formula & symmetry & case & experiment & functional & result \\
\hline
Zn2Mn3O8 (10-10) & P6_3mc & - & - & r2SCAN+U & E_surf 1.46 J m⁻² \\
orthorhombic Ni4B3 & - & - & - & r²SCAN & magnetization M 0.00 μ_B/atom \\
NiPd2 & I4/mmm & - & - & r²SCAN & V/N 13.6 Å³/atom \\
Ag4Bi2O5 & Pnna & - & - & DD-r2SCANH with spin-orbit coupling & DD-r²SCANH direct–fundamental gap difference E_g,dir − E_g 0.03 eV \\
CaIn2O4 & Fd-3m & - & CaIn2O4 (Pnma): band gap 3.2 eV (powder, approximate, RuO2-loaded photocatalyst) & HSE06 & calculated E_g 3.61 eV \\
ZrMn6GaSn5 (0001) & P-6m2 & - & - & r²SCAN & E_surf 0.76 J m⁻² \\
Hf6N5 & C2/m & (10-1) surface & - & r²SCAN & vacuum work function 2.70 eV \\
fluoro-tremolite Ca2Mg5Si8O22F2 & - & - & - & HSE06 & calculated lowest direct bandgap 7.06 eV \\
LiTa3O8 & C2/c & - & volume 11.41 Å³/atom (diffraction) & r²SCAN & V/N 11.5 Å³/atom \\
NiAs-type IrSn & P63/mmc & - & volume 19.05 Å³/atom (diffraction) & r²SCAN & V/N 19.4 Å³/atom \\
inverse trirutile V2WO6 & - & - & - & r2SCAN+U & shear modulus 100 GPa; Young's modulus E 261 GPa \\
ordered Cd0.75Zn0.25Te & I-42m & - & - & DD-RSH-CAM with spin-orbit coupling & calculated E_g 1.94 eV \\